## Sc4HfTiIr6 [C2/m], -1% biaxial strain in the (100) plane
PET-OMat-S (machine-learned potential) results
average volume per atom: 16.6 Å³ per atom

## Cs2HfBr2I4 [C2/m], at the lattice parameters of Tl2HfBr2I4
r²SCAN results
theoretical energy band gap: 2.48 eV

## LaYInCd [F-43m]
MS2 results
formation energy: -0.48 eV per atom

## PoS2 [P-1]
SCAN+rVV10 results
average volume per atom: 26.9 Å³ per atom

## Sc2HfCu [P4/mmm], uniaxial strain ε = -1% along [001]
MACE-MPA-0 (machine-learned potential) results
ΔE vs. the undeformed cell: 0.479 meV/atom
σ (uniaxial, tension positive): -0.823 GPa

## Hf4Fe [I4/m], at p = 6 GPa
LDA+SOC results
magnetic moment: 0.00 μ_B/atom

## Ba6S5Te [C2/m]
r²SCAN results
average volume per atom: 34.9 Å³ per atom

## KTaO3 [Pm-3m]
TASK results
theoretical energy band gap: 3.18 eV
measured: band gap = 3.55 eV (295 K, spectroscopic ellipsometry)

## CsKZnSiTe4 [I222]
PBEsol results
remark: doubtful
mean clamped-ion dielectric constant: 6.992
isotropically averaged refractive index n(λ → ∞): 2.644

## ScZrRhCu [F-43m], at p = 12 GPa
LDA results
N(E) within ~0.2 eV of EF: 0.693 states/eV per atom
average vF: 4.149 10⁵ m/s

## IrPdCuAl [F-43m]
RPA@r2SCAN results
formation energy: -0.52 eV per atom

## Cd4ZnSeTe4 [I-4m2], ε_biax = -1.5% in the (001) plane
HSE06 results
average volume per atom: 32.3 Å³ per atom

## TiVInC [P6_3mc]
r²SCAN results
N(E) within ~0.2 eV of EF: 0.600 states/eV per atom

## GaBAs2 [P3m1], ε_biax = +1.2% in the (0001) plane
PBEsol results
average volume per atom: 18.3 Å³ per atom

## Sc2AlGaN4 [C2/m], +2.4% biaxial strain in the (001) plane
r²SCAN results
remark: without LO-TO splitting
highest-frequency Γ mode without LO–TO splitting: 670 1/cm

## body-centered tetragonal indium metal
PBEsol results
average volume per atom: 25.5 Å³ per atom
measured: volume = 25.49 Å³/atom (diffraction)

## molybdenum dinitride (MoN2) [P6_3/mmc], uniaxial strain ε = +1.6% along [1-100]
LDA results
average volume per atom: 9.3 Å³ per atom

## K2CaCdBiSb [I2_12_12_1]
PBEsol results
remark: doubtful
mh* (harmonic average over directions): 0.207 m_e

## AgZn5 [P-62m]
OFR2 results
N(E) within ~0.4 eV of EF: 0.179 states/eV per atom

## In4AsP3 [Pm-3m], +1% uniaxial strain along [110]
HSE06 results
remark: doubtful: the k-mesh, or the interpolation on it, may be too coarse
N(E) within ~0.2 eV of EF: 0.354 states/eV per atom

## Ti3GeO8 [C2/m]
r²SCAN results
average volume per atom: 10.1 Å³ per atom

## calcium monoaluminate (CaAl2O4) [P2_1/m], uniaxial strain ε = -2.4% along [100]
PBEsol results
remark: without LO-TO splitting
highest-frequency Γ mode without LO–TO splitting: 725 1/cm

## SrSeO4 [I41/amd]
r2SCAN+rVV10 results
formation energy: -1.88 eV per atom
measured: SrSeO4 (P21/c): formation enthalpy = -1143 kJ/mol (298 K)

## calcium pyroniobate (Ca2Nb2O7) [C2/m]
PBEsol results
remark: without LO-TO splitting
highest-frequency Γ mode without LO–TO splitting: 865 1/cm